Relaxed structures from a DFT study of interstitial Ag in CaF2 (Fm-3m)

They can include metastable forms and reference structures, such as a clean host or a free molecule. Learned potentials proposed many of the starting structures, and made any amorphous part.

A periodic cell (AgCa20F40, net moment 1 μB), relaxed in HSE06:
61
Lattice="-2.7192 5.4383 8.1575 8.1575 5.4383 2.7192 -8.1575 5.4383 -2.7192" pbc="T T T"
F -6.802 6.795 -1.418
F -4.073 4.071 -1.345
Ca -2.723 2.718 -0.019
Ca -5.419 5.421 -0.033
Ca -0.026 5.421 -0.006
Ca -2.722 8.157 -0.019
F -6.708 6.708 1.247
F -4.08 4.077 1.345
F -1.372 4.071 1.306
F 1.355 4.08 1.301
F -4.048 6.804 1.331
F -1.358 6.798 1.338
F -4.048 9.51 1.332
F -1.357 9.515 1.338
F 1.358 6.795 1.379
F 4.085 6.804 1.374
F 1.358 9.518 1.379
Ca 0.001 2.718 2.583
Ca -2.736 5.454 2.677
Ca 2.739 5.454 2.687
Ca 8.132 5.454 2.713
Ag -8.161 8.157 2.7
Ca -5.325 8.157 2.703
Ca -0.01 8.157 2.696
Ca -2.735 10.86 2.677
F -1.456 4.167 3.966
F 1.45 4.167 3.966
F 6.786 6.804 4.025
F -1.456 12.147 3.966
F -4.043 6.795 4.058
F -1.357 6.829 4.054
F 1.362 6.828 4.065
F 4.078 6.798 4.065
F -4.043 9.518 4.058
F -1.357 9.485 4.054
F 1.362 9.484 4.065
F -4.121 12.233 4.061
F -9.613 9.605 4.153
F -6.708 9.605 4.153
Ca -0.003 5.561 5.419
Ca -2.726 8.157 5.426
Ca 2.72 8.157 5.413
Ca -0.003 10.753 5.419
Ca -5.429 10.893 5.442
Ca -2.838 13.595 5.415
F -4.084 6.798 6.773
F -1.368 6.829 6.773
F 1.35 6.829 6.784
F -4.084 9.515 6.773
F -1.368 9.485 6.773
F 1.351 9.485 6.784
F 4.037 9.518 6.78
F -6.806 12.236 6.781
F -4.116 12.242 6.788
F -1.456 12.146 6.872
F 1.45 12.146 6.872
Ca 0.004 8.157 8.142
Ca 2.729 10.859 8.161
Ca -0.007 13.595 8.255
F 1.351 9.515 9.5
F 4.042 9.51 9.507

A periodic cell (AgCa20F40, charge -1), relaxed in HSE06 with forces of up to 0.12 eV/Å left:
61
Lattice="-2.7192 5.4383 8.1575 8.1575 5.4383 2.7192 -8.1575 5.4383 -2.7192" pbc="T T T"
F -6.557 6.68 -1.453
Ca -2.728 2.683 -0.277
Ca -5.382 5.396 -0.04
Ca -2.703 8.126 -0.012
F -0.177 2.858 0.122
Ca -0.04 5.293 0.082
F -6.688 6.775 1.322
F -1.411 9.369 1.348
F 1.527 4.143 1.42
F -4.082 6.749 1.4
F -1.339 6.741 1.414
F 1.331 6.794 1.403
F -4.138 9.439 1.351
F 1.349 9.515 1.405
Ag -2.226 3.433 2.268
Ca 0.294 2.543 2.52
Ca 2.745 5.458 2.748
Ca -5.5 8.221 2.721
Ca 0.032 8.229 2.719
Ca -2.719 10.862 2.736
Ca -2.748 5.912 3.001
F 3.68 9.101 3.625
F 4.222 6.641 3.997
F -6.803 9.578 4.008
F 1.237 4.066 4.057
F 1.411 6.796 4.096
F -4.118 9.627 4.051
F 1.237 9.563 4.136
F -1.424 9.677 4.124
F -4.058 12.361 4.063
F -4.181 7.056 4.222
F -1.296 7.123 4.172
F -9.479 9.494 4.227
F -1.237 12.462 4.207
F 7.087 6.391 4.355
F -1.787 4.62 4.596
Ca 2.687 8.21 5.402
Ca -5.446 10.979 5.375
Ca -0.019 10.965 5.428
Ca 0.022 5.497 5.464
Ca -2.697 13.637 5.51
Ca -2.718 8.273 5.646
F -6.796 9.55 6.599
F 3.875 9.745 6.618
F -4.152 6.677 6.744
F -4.196 9.662 6.694
F -1.31 6.792 6.756
F 1.368 6.873 6.791
F 1.298 9.544 6.807
F -1.298 9.635 6.773
F -6.733 12.261 6.8
F -4.053 12.253 6.822
F 1.323 12.284 6.768
F -1.407 12.233 6.878
Ca -2.688 5.477 8.113
Ca -0.033 8.203 8.12
Ca 2.654 10.861 8.131
Ca -0.052 13.582 8.173
F 1.292 12.208 9.444
F 1.404 9.511 9.523
F 4.073 9.505 9.479

A periodic cell (AgCa20F40, charge +3, net moment 2 μB), relaxed in DD-RSH-CAM:
61
Lattice="-2.7192 5.4383 8.1575 8.1575 5.4383 2.7192 -8.1575 5.4383 -2.7192" pbc="T T T"
F -6.727 6.763 -1.448
Ca -2.72 2.719 -0.003
Ca -5.387 5.418 -0.028
Ca -2.719 8.156 -0.002
Ca -0.044 5.394 0.065
F -4.059 4.063 1.332
F -6.736 6.669 1.292
F -4.014 6.763 1.331
F 1.323 6.789 1.322
F -4.136 9.518 1.319
F -1.342 4.038 1.449
F 1.397 4.086 1.391
F -1.369 6.76 1.36
F -1.407 9.488 1.357
F 1.288 9.55 1.443
F -6.911 9.169 1.465
Ca 0.098 2.612 2.426
Ca 2.763 5.482 2.649
Ca -2.739 5.442 2.674
Ca 8.106 5.457 2.741
Ca -5.16 8.078 2.654
Ca -0.066 8.111 2.691
Ag -8.159 8.159 2.717
Ca -2.781 10.819 2.651
F -7.084 9.39 3.935
F 4.083 6.78 4.027
F 1.339 6.65 4.06
F -4.122 6.775 4.104
F -1.434 6.79 4.081
F 6.772 6.757 4.129
F 1.38 9.337 4.057
F -4.183 9.521 4.08
F -1.422 9.528 4.053
F -9.579 9.645 4.142
F -3.974 12.231 4.072
F -1.072 12.361 4.216
F -1.222 3.959 4.363
Ca 0.089 10.556 5.342
Ca 2.783 8.111 5.392
Ca -0.089 5.756 5.529
Ca -2.783 8.202 5.478
Ca -5.377 10.932 5.501
Ca -2.995 13.675 5.497
F 1.222 12.354 6.507
F -6.772 9.557 6.742
F -1.246 12.582 6.687
F -4.098 6.812 6.82
F 1.422 6.785 6.818
F -1.38 6.977 6.814
F -4.082 9.534 6.844
F 1.434 9.523 6.79
F 4.122 9.538 6.767
F -1.34 9.663 6.811
F -4.021 12.234 6.832
F -6.75 12.264 6.795
Ca 0.065 8.201 8.179
Ca 2.74 10.871 8.196
Ca -0.098 13.702 8.445
F 1.342 12.274 9.421
F 4.014 9.549 9.539
F 1.369 9.553 9.51

A periodic cell (AgCa20F40, charge +2, net moment 1 μB), relaxed in DD-RSH-CAM:
61
Lattice="-2.7192 5.4383 8.1575 8.1575 5.4383 2.7192 -8.1575 5.4383 -2.7192" pbc="T T T"
F -6.795 6.791 -1.307
Ca -5.395 5.412 -0.057
Ca -2.722 2.718 -0.019
Ca -2.722 8.157 -0.019
F -4.076 4.085 1.321
F -1.376 4.11 1.299
F 1.378 4.095 1.324
F -4.138 6.792 1.333
F -1.388 6.811 1.33
F -1.374 9.543 1.34
F 1.351 9.523 1.268
F 1.335 6.78 1.357
F 4.089 6.765 1.381
F -4.064 9.523 1.351
F -6.971 7.004 1.533
Ca -0.024 2.788 2.468
Ca -2.727 5.444 2.677
Ca 2.738 5.431 2.714
Ca 8.108 5.463 2.737
Ag -8.161 8.157 2.7
Ca -5.195 8.188 2.747
Ca -0.039 8.182 2.654
Ca -2.721 10.893 2.695
F -9.35 9.309 3.866
F -1.322 4.062 4.026
F -1.372 6.831 4.049
F 1.368 6.886 4.027
F -6.788 9.447 4.005
F 1.36 9.598 4.02
F -4.123 12.217 4.03
F 1.32 4.128 4.093
F -4.067 6.784 4.079
F 4.084 6.798 4.061
F 6.796 6.816 4.064
F -4.041 9.534 4.089
F -1.372 9.511 4.063
F -1.375 12.304 4.114
Ca 0.031 5.689 5.366
Ca 2.744 8.176 5.379
Ca -5.443 10.858 5.424
Ca -2.969 13.564 5.372
Ca -2.75 8.137 5.459
Ca -0.037 10.625 5.472
F -1.326 12.185 6.746
F -1.366 6.715 6.818
F -4.088 6.79 6.798
F 1.366 6.803 6.775
F -1.374 9.428 6.811
F -6.802 9.498 6.775
F -4.09 9.516 6.777
F 1.365 9.482 6.789
F 4.061 9.53 6.759
F -6.79 12.209 6.779
F -4.1 12.229 6.768
F 1.316 12.251 6.812
Ca -2.744 10.882 8.124
Ca 0.032 8.131 8.184
Ca 2.721 10.869 8.161
Ca 0.018 13.526 8.37
F 1.382 9.502 9.508
F 4.132 9.521 9.505

A periodic cell (AgCa20F40, charge +1), relaxed in DD-RSH-CAM:
61
Lattice="-2.7192 5.4383 8.1575 8.1575 5.4383 2.7192 -8.1575 5.4383 -2.7192" pbc="T T T"
F -4.087 4.077 -1.357
F -6.795 6.791 -1.398
Ca -2.722 2.718 -0.019
Ca -5.431 5.444 -0.011
Ca -2.722 8.157 -0.019
F -4.075 4.081 1.341
F -1.358 4.079 1.318
F 1.362 4.084 1.321
F -6.79 6.79 1.336
F -4.06 6.797 1.345
F -1.363 6.794 1.334
F -4.06 9.517 1.345
F -1.362 9.519 1.334
F 1.351 6.791 1.36
F 4.071 6.797 1.363
F 1.351 9.522 1.36
Ca 0.005 2.718 2.525
Ca -2.714 5.431 2.69
Ca 2.727 5.431 2.708
Ag -8.161 8.157 2.699
Ca -5.267 8.157 2.707
Ca -0.026 8.157 2.678
Ca -2.714 10.882 2.69
F -1.367 4.084 4.047
F 6.8 6.797 4.038
F -1.367 12.229 4.047
F 1.368 4.085 4.055
F -4.063 6.791 4.065
F -1.368 6.817 4.058
F 1.359 6.817 4.055
F 4.082 6.794 4.06
F -9.532 9.522 4.064
F -6.797 9.523 4.071
F -4.063 9.522 4.065
F -1.368 9.496 4.058
F 1.358 9.496 4.055
F -4.101 12.229 4.054
Ca -0.003 5.615 5.419
Ca -2.745 8.157 5.442
Ca 2.738 8.157 5.397
Ca -0.003 10.698 5.419
Ca -5.45 10.87 5.429
Ca -2.897 13.595 5.41
F -4.089 6.794 6.778
F -1.365 6.817 6.783
F 1.361 6.817 6.78
F -4.089 9.52 6.778
F -1.365 9.496 6.783
F 1.361 9.497 6.78
F 4.056 9.523 6.773
F -6.802 12.232 6.785
F -4.104 12.235 6.774
F -1.375 12.229 6.782
F 1.361 12.23 6.791
Ca -2.733 10.882 8.129
Ca 2.707 10.882 8.149
Ca 0.019 8.157 8.16
Ca -0.012 13.595 8.313
F 1.356 9.52 9.504
F 4.054 9.516 9.493
Ca 5.425 10.87 10.849

A periodic cell (AgCa20F40, net moment 1 μB), relaxed in DD-RSH-CAM:
61
Lattice="-2.7192 5.4383 8.1575 8.1575 5.4383 2.7192 -8.1575 5.4383 -2.7192" pbc="T T T"
F -6.805 6.797 -1.423
F -4.078 4.069 -1.339
Ca -2.723 2.718 -0.019
Ca -5.419 5.424 -0.028
Ca -2.722 8.157 -0.019
F -6.703 6.706 1.243
F -4.078 4.077 1.348
F -1.367 4.069 1.299
F 1.352 4.078 1.296
F -4.041 6.806 1.336
F -1.355 6.798 1.337
F -4.041 9.508 1.336
F -1.355 9.516 1.337
F 1.361 6.796 1.384
F 4.08 6.806 1.381
F 1.361 9.517 1.385
Ca 0.001 2.718 2.573
Ca -2.731 5.451 2.678
Ca 2.739 5.451 2.692
Ag -8.161 8.157 2.7
Ca -5.315 8.157 2.703
Ca -0.01 8.157 2.696
Ca -2.73 10.862 2.678
F -1.46 4.169 3.961
F 1.455 4.169 3.962
F 6.79 6.806 4.019
F -1.46 12.144 3.961
F -4.038 6.797 4.055
F -1.353 6.832 4.056
F 1.36 6.831 4.069
F 4.079 6.798 4.067
F -4.038 9.517 4.055
F -1.353 9.482 4.056
F 1.36 9.481 4.069
F -4.126 12.235 4.064
F -9.618 9.607 4.157
F -6.704 9.608 4.158
Ca -0.004 5.569 5.419
Ca -2.726 8.157 5.426
Ca 2.72 8.157 5.412
Ca -0.003 10.744 5.419
Ca -5.433 10.89 5.441
Ca -2.849 13.595 5.415
F -4.086 6.798 6.771
F -1.366 6.832 6.769
F 1.347 6.832 6.782
F -4.085 9.516 6.771
F -1.366 9.482 6.769
F 1.347 9.482 6.782
F 4.032 9.517 6.783
F -6.808 12.236 6.782
F -4.122 12.244 6.783
F -1.461 12.144 6.876
F 1.454 12.144 6.877
Ca 0.004 8.157 8.142
Ca -2.745 10.862 8.146
Ca 2.724 10.862 8.161
Ca -0.007 13.595 8.265
F 1.349 9.516 9.501
F 4.035 9.508 9.502
Ca 5.413 10.889 10.866

A periodic cell (AgCa20F40, charge -1), relaxed in DD-RSH-CAM with forces of up to 0.14 eV/Å left:
61
Lattice="-2.7192 5.4383 8.1575 8.1575 5.4383 2.7192 -8.1575 5.4383 -2.7192" pbc="T T T"
F -6.548 6.681 -1.453
Ca -2.741 2.691 -0.287
Ca -5.383 5.393 -0.044
Ca -2.7 8.127 -0.012
F -0.158 2.852 0.113
Ca -0.022 5.289 0.07
F -6.69 6.774 1.311
F -4.137 9.437 1.346
F -1.413 9.377 1.349
F 1.534 4.139 1.418
F -4.078 6.752 1.405
F -1.337 6.76 1.415
F 1.337 6.791 1.405
F 1.351 9.513 1.41
Ag -2.271 3.384 2.313
Ca 0.309 2.538 2.506
Ca 2.75 5.458 2.743
Ca -5.497 8.217 2.719
Ca 0.027 8.228 2.717
Ca -2.715 10.847 2.729
Ca -2.742 5.927 3.007
F 3.652 9.073 3.608
F 4.234 6.628 3.992
F -6.805 9.582 4.002
F -4.125 9.638 4.042
F 1.249 4.065 4.056
F 1.409 6.79 4.099
F 1.226 9.563 4.137
F -1.429 9.681 4.127
F -4.06 12.373 4.058
F -4.172 7.06 4.218
F -1.294 7.125 4.17
F -9.479 9.491 4.239
F -1.245 12.466 4.219
F 7.106 6.388 4.372
F -1.823 4.638 4.622
Ca 2.659 8.216 5.4
Ca -5.442 10.976 5.376
Ca -0.023 10.967 5.429
Ca 0.011 5.496 5.462
Ca -2.693 13.637 5.536
Ca -2.711 8.265 5.654
F -6.792 9.551 6.598
F 3.861 9.751 6.595
F -4.16 6.685 6.749
F -4.191 9.654 6.69
F -1.301 6.792 6.758
F 1.367 6.869 6.792
F 1.292 9.545 6.809
F -1.299 9.636 6.77
F -6.725 12.258 6.801
F -4.051 12.251 6.821
F 1.324 12.287 6.762
F -1.398 12.24 6.881
Ca -2.681 5.49 8.113
Ca -0.035 8.207 8.119
Ca 2.66 10.865 8.124
Ca -0.048 13.582 8.177
F 1.298 12.212 9.438
F 1.412 9.515 9.518
F 4.075 9.508 9.481

A periodic cell (AgCa20F40, net moment 1 μB), relaxed in HSE06:
61
Lattice="-2.7192 5.4383 8.1575 8.1575 5.4383 2.7192 -8.1575 5.4383 -2.7192" pbc="T T T"
F -6.766 6.806 -1.388
Ca -2.712 2.715 -0.13
Ca -5.454 5.449 -0.042
Ca -2.726 8.152 -0.022
F -4.166 4.159 1.248
F 1.393 4.067 1.333
F -1.268 4.16 1.252
F -6.76 6.794 1.343
F -4.074 6.823 1.337
F 1.365 6.794 1.345
F -4.071 9.483 1.339
F 1.363 9.513 1.343
F -1.351 6.824 1.351
F -1.354 9.483 1.35
Ca 0.11 2.716 2.707
Ca 2.707 5.418 2.683
Ca -2.719 5.552 2.703
Ca -5.444 8.156 2.707
Ca 0.01 8.155 2.696
Ca -2.718 10.758 2.704
F 3.993 6.708 3.973
F 6.888 6.707 3.974
F 1.396 4.079 4.06
F -4.083 6.826 4.053
F -1.366 6.825 4.064
F 1.324 6.791 4.062
F -9.501 9.503 4.093
F -6.8 9.515 4.055
F -4.086 9.486 4.053
F -1.363 9.486 4.066
F 1.322 9.517 4.065
F -1.27 4.164 4.155
F -4.17 12.15 4.152
F -1.271 12.15 4.157
Ca 0.016 5.457 5.445
Ca -2.71 8.156 5.423
Ca 2.606 8.155 5.416
Ag 5.441 8.156 5.424
Ca -10.853 10.857 5.407
Ca -5.462 10.858 5.436
Ca 0.015 10.856 5.444
Ca -2.726 13.595 5.532
F -4.076 6.795 6.742
F -6.807 9.503 6.749
F -4.08 9.516 6.742
F -1.365 6.795 6.783
F 1.33 6.806 6.795
F -1.363 9.516 6.782
F 1.328 9.507 6.794
F -6.794 12.234 6.777
F -4.076 12.231 6.818
F -1.347 12.245 6.811
F 1.356 12.233 6.772
F 3.987 9.602 6.868
Ca -0.001 8.155 8.138
Ca -2.696 10.889 8.125
Ca 0.004 13.594 8.139
Ca 2.698 10.892 8.155
F 1.363 9.512 9.497
F 4.079 9.514 9.539
F 1.345 12.243 9.471

A periodic cell (AgCa20F40, charge +3, atomic moments summing to 1.9 μB), relaxed in r2SCAN with forces of up to 0.12 eV/Å left:
61
Lattice="-2.7192 5.4383 8.1575 8.1575 5.4383 2.7192 -8.1575 5.4383 -2.7192" pbc="T T T"
F -6.736 6.768 -1.418
Ca -2.72 2.72 -0.004
Ca -5.401 5.424 -0.017
Ca -0.04 5.404 0.047
Ca -2.719 8.157 -0.002
F -4.065 4.069 1.335
F -6.772 6.726 1.332
F -4.038 6.769 1.335
F 1.323 6.785 1.329
F -4.129 9.521 1.324
F -1.35 4.05 1.424
F 1.396 4.09 1.385
F -1.373 6.772 1.356
F -1.396 9.502 1.353
F 1.298 9.546 1.413
Ca 0.073 2.644 2.463
Ca -2.734 5.44 2.675
Ca 8.122 5.45 2.73
Ca 2.759 5.472 2.667
Ca -5.194 8.101 2.675
Ca -0.063 8.129 2.696
Ag -8.158 8.156 2.717
Ca -2.766 10.834 2.663
F 1.348 6.706 4.048
F 4.084 6.785 4.037
F -6.972 9.418 3.963
F 1.384 9.396 4.04
F -4.112 6.774 4.103
F -1.432 6.792 4.077
F 6.778 6.764 4.119
F -4.154 9.525 4.087
F -1.419 9.528 4.057
F -9.541 9.586 4.101
F -4.003 12.227 4.065
F 1.266 3.877 4.168
F -1.246 3.984 4.247
F -1.185 12.334 4.189
Ca 2.768 8.125 5.392
Ca 0.065 10.584 5.37
Ca -0.066 5.73 5.501
Ca -2.769 8.188 5.478
Ca -5.392 10.915 5.487
Ca -2.961 13.65 5.476
F 1.247 12.329 6.624
F -1.266 12.435 6.704
F -4.093 6.806 6.818
F 1.419 6.786 6.814
F -1.385 6.918 6.831
F -6.778 9.549 6.752
F -4.083 9.53 6.833
F 1.433 9.521 6.795
F 4.113 9.538 6.767
F -1.349 9.608 6.824
F -4.03 12.231 6.826
F -6.76 12.252 6.797
Ca 0.061 8.184 8.175
Ca 2.736 10.875 8.194
Ca -0.073 13.669 8.409
F 1.35 12.262 9.446
F 1.373 9.541 9.514
F 4.037 9.543 9.535
